With r²SCAN+U, we obtain for CoCr3P6Te2O24 (space group P1) a stiffness matrix element C44 of 28.4 GPa, a stiffness matrix element C55 of 49.8 GPa, a stiffness matrix element C66 of 51.8 GPa, a stiffness matrix element C14 of -5.2 GPa, a stiffness matrix element C15 of 12.8 GPa and a stiffness matrix element C16 of 1.8 GPa. With r²SCAN, we obtain for AlZr4Ge7 (space group I-4m2) a first-neighbor distance r(Ge–Ge) of 2.63 Å, a shortest Al–Ge distance of 2.69 Å and a shortest Zr–Ge distance of 2.74 Å. With r²SCAN, we obtain for U3Si (space group I4/mcm) an ε2 at 0.5 eV excluding the intraband (Drude) term of 118, an ε2 at 0.75 eV excluding the intraband (Drude) term of 98, an ε2 at 1 eV excluding the intraband (Drude) term of 92, an ε2 at 1.25 eV excluding the intraband (Drude) term of 72, an ε2 at 1.5 eV excluding the intraband (Drude) term of 54 and an ε2 at 2 eV excluding the intraband (Drude) term of 33. With r²SCAN, we obtain for Ca5P3O12Br (space group P6_3/m) a heat of formation of -3.10 eV atom⁻¹. With r²SCAN, we obtain for TaNbPt2 (space group Cmmm) a stiffness matrix element C44 of 161 GPa, a stiffness matrix element C55 of 54.9 GPa and a stiffness matrix element C66 of 161 GPa. Calculations on Ga4Sc4La5 (space group I4/m) with r²SCAN yield a principal component of the electric field gradient at the scandium site of 2.07 ×10²¹ V/m², an EFG asymmetry (Sc) of 0.42, a magnitude of e²qQ/h at the Sc site of 11.0 MHz, a highest nuclear quadrupole resonance frequency of scandium of 2.32 MHz, a principal component of the electric field gradient at the gallium site of 3.58 ×10²¹ V/m² and an EFG asymmetry (Ga) of 0.15. With r²SCAN shifted to the HSE06 gap, we obtain for MgGeO3 (space group Pmma) a refractive index at 589 nm for light polarized along a of 1.75, a refractive index for 589 nm light polarised parallel to the b-axis of 1.75 and a refractive index nc at 589 nm of 1.76. In experiments on MgGeO3 (phase not stated), the refractive index is 1.759 (at 589 nm, greatest principal value) and the refractive index is 1.741 (at 589 nm, least principal value). Calculations on Ni2CuCaBa2F14 (space group Cc) with r²SCAN+U yield a V/N of 13.1 Å^3/atom. With r²SCAN, we obtain for Pd2Ni3Nb (space group Cmmm) a R at λ = 450 nm of 64 %, a R at λ = 550 nm of 65 %, a R at λ = 633 nm of 63 % and a R at λ = 650 nm of 63 %. With r²SCAN+U, we obtain for CoCuAs2O7 (space group P1) a pressure coefficient of the band gap dE_g/dP of -27.4 meV/GPa, a theoretical dE_g/d ln V of 2.87 eV, a theoretical derivative of the smallest direct gap with respect to ln V of 2.63 eV, a volume dependence of the magnetic moment, ∂ln m/∂ln V of 0.20 and a bulk modulus under hydrostatic loading of 105 GPa. Calculations on Mn2Ni3Li5O10 (space group P-1) with r²SCAN+U shifted to the HSE06 gap yield a direct absorption onset at α = 10 μm⁻¹ of 1.70 eV and an ideal solar cell efficiency for a 0.5 μm thick absorber with direct absorption only of 28.9 %. Calculations on NaPb2PuCl8 (space group P2/m) with r²SCAN+rVV10 shifted to the HSE06 gap yield a direct absorption onset at α = 1 μm⁻¹ of 5.15 eV, a theoretical blueshift of the absorption onset from the bandgap of 1.72 eV, a direct absorption onset at α = 10 μm⁻¹ of 5.96 eV, a direct absorption coefficient at 589 nm of 0.00 per μm and an ideal solar cell efficiency for a 0.5 μm thick absorber with direct absorption only of 0.1 %. With r²SCAN shifted to the HSE06 gap, we obtain for Li2GeF6 (space group P321) a refractive index for 589 nm light polarised normal to the c axis of 1.42 and a refractive index nc at 589 nm of 1.41. With r²SCAN, we obtain for BaAg5 (space group F-43m) a V/N of 21.9 Å^3/atom. Experimentally, BaAg5 (P6/mmm) has a volume of 22.42 Å³/atom (diffraction). Calculations on K2RbCsOBr2 (space group I4mm) with r²SCAN+rVV10 yield a m*_DOS (electrons) of 0.41 m_e, a NC (300 K) of 6.5e+18 cm^-3, an energy separation to the next conduction band of 0.90 eV, an effective mass (holes) of 2.0 m_e, a valence-band density-of-states effective mass of 6.4 m_e and a 300 K effective density of valence-band states NV of 4e+20 cm^-3. Calculations on Zn2AgMgLa4 (space group R-3m) with r²SCAN yield a heat of formation of -0.25 eV atom⁻¹.